| Crystal | Symmetry | System | Method | Remark | Result | measured |
|---|---|---|---|---|---|---|
| baddeleyite-type hafnium oxide | - | - | PBE0@PBE | - | computed Eg 6.59 eV | band gap 5.9 eV |
| ZrTa₂C₃ | #164 | neutral hydrogen interstitial, vs. pure elements, 24 atoms/cell | DFT-r2SCAN | - | ΔEf 1.63 eV | - |
| TiAl2GaO6 | R3 | - | DFT-PBE | - | net magnetization 0.10 μB per atom | - |
| ZnSnPAs | Pmm2 | Cd substituting for Zn, 1 in 8 | PBE+D3(BJ) | doubtful: it includes the strain energy of another functional's geometry | substitutional energy 0.29 eV | - |